ordered CdS0.25Se0.5Te0.25 (space group #121) was studied in HSE06 hybrid DFT, where its heat of formation equals -0.72 eV per atom.
SrSiVBiO8 (space group P3) was studied in WC, where its heat of formation equals -2.02 eV per atom.
Ir2Ga (space group P2/m) was studied in r2SCAN+rVV10, where its mean density of states in a window of roughly ±0.4 eV centred on EF equals 0.512 states/eV per atom.
Within r2SCAN meta-GGA, the (1 0 1) facet of SrCa4Mg intermetallic (space group #123) (11.6 Å slab) is found to have a surface energy of 0.58 J/m².
Within r2SCAN meta-GGA, titanium tin carbide (Ti3SnC) (space group #127) is found to have a volume of 15.1 Å³/atom.
Within HSE06 hybrid DFT, 2H-WTe2 is found to have a calculated band-gap energy of 1.24 eV. In the lab, WTe2 (1T', 6-layer polytype) shows a band gap of 0.06 eV (quantum spin Hall monolayer on bilayer graphene/6H-SiC, scanning tunneling spectroscopy).
ordered CdSe0.125S0.375Te0.5 (space group #6) was studied in MS1, where its electron band mass equals 0.09 m_e.
Within DFT (PBEsol), Ba2C2Cl (space group C2/c) (remark: doubtful: the average over energy may be far from the value at the Fermi level itself, and can even change the other way) is found to have a mean density of states in a window of roughly ±0.4 eV centred on EF of 0.355 states/eV per atom.
Within DFT (PBEsol), a (10-10) film of Sc3Ga (about 11 Å thick, with Ti for the outermost Sc) is found to have a mean nearest-neighbour distance of 2.829 Å, a z_max − z_min of the atomic positions of 8.059 Å and a distance from a substituent to the closest unsubstituted atom of the slab of 2.714 Å.
The (11-20) surface of SrInAlGe2 (space group P3m1) (6.5 Å film) was studied in DFT-LDA, where its mean density of states in a window of roughly ±0.2 eV centred on EF equals 0.298 states/eV per atom.
Hg substituting for Na (7-fold site) in Na3VF6 (space group P21/c) (16.7% Hg) was studied in HSEsol, where its calculated width of the largest electronic gap close to EF equals 1.940 eV, its calculated gap between the highest occupied and lowest unoccupied levels equals 1.466 eV, its net spin magnetic moment per cell equals 3 Bohr magnetons and its highest spin magnetic moment among all atomic sites equals 1.633 Bohr magnetons.
Within r2SCAN meta-GGA, Bi on the Pb site (site 7 of 9) in Pb5Ge3O11 (space group #143) (on 1 of 15 sublattice sites) is found to have a calculated width of the largest electronic gap close to EF of 2.415 eV and a calculated gap between the highest occupied and lowest unoccupied levels of 0.000 eV. As measured, undoped Pb5Ge3O11 (P3) has a band gap of 3.2 eV (single crystal, approximate).
the (1 0 0) Ba2HgAsSb surface (space group #11) (15.3 Å slab) was studied in HSE06 hybrid DFT, where its calculated band-gap energy equals 0.83 eV.
W on the Cu site in Cu3Sn intermetallic (space group #194) (on 1 of 18 sublattice sites) was studied in r2SCAN meta-GGA (remark: doubtful), where its energy of substitution equals 2.20 eV.
Within DFT (PBEsol), CaLa2Ru intermetallic (space group #12) (remark: without LO-TO splitting) is found to have a maximum zone-center phonon frequency (no LO-TO splitting) of 181 1/cm.
zinc-blende InAs (space group F-43m) was studied in HISS, where its calculated width of the largest electronic gap close to EF equals 0.907 eV and its calculated gap between the highest occupied and lowest unoccupied levels equals 0.907 eV. Experiment gives it a band gap of 0.42 eV (at 2 K, by photoluminescence, on a single crystal).
barium indium arsenide (Ba3In2As4) (space group #12) was studied in DFT-LDA (remark: doubtful: it includes the strain energy of another functional's geometry), where its heat of formation equals -0.90 eV per atom.
TiNiAl5 intermetallic (space group #8) was studied in r2SCAN meta-GGA, where its mean density of states in a window of roughly ±0.4 eV centred on EF equals 0.568 states/eV per atom.
A 2D sheet of CoTeMoO6 (space group #18) (2 ML) was studied in rVV10 (remark: not the ground state), where its cleavage energy equals 0.59 J/m².
Nb on the Ca site in calcium copper oxide (CaCu2O3) (space group #59) (on 1 of 8 sublattice sites) was studied in r2SCAN meta-GGA (remark: doubtful: two programs disagree under PBEsol), where its energy of substitution equals -0.08 eV.
Within r2SCAN meta-GGA, scandium silver hafnium sulfide (ScAgHfS4) (space group #74) is found to have an electron band mass of 0.35 m_e.
Within AM05, a neutral Cu interstitial in KH3Cu2S2O10 (space group C2/m) (36-atom cell) (remark: doubtful: the run may have ended in a false, metastable or unconverged electronic or spin state) is found to have a net spin magnetic moment per cell of 0.432 Bohr magnetons and a highest spin magnetic moment among all atomic sites of 0.496 Bohr magnetons.
Within HSE06 hybrid DFT, Te substituting for Si (site 2 of 3) in HP2-SiS2 (space group P21/c) (1 in 12) (remark: doubtful: it includes the strain energy of another functional's geometry) is found to have an energy of substitution of 3.25 eV.
ordered LaZnSi0.75Ge0.25 (space group #44) was studied in r2SCAN meta-GGA, where its mean density of states in a window of roughly ±0.4 eV centred on EF equals 0.558 states/eV per atom, its G_VRH equals 61.28 GPa, its aggregate Young's modulus Y (VRH) equals 146.6 GPa, its mixing energy relative to LaZnSi and LaZnGe in the P63/mmc structure equals -0.221 meV atom⁻¹, its isotropic Poisson ratio (VRH) equals 0.196 and its polycrystalline P-wave velocity equals 5.222 km s⁻¹.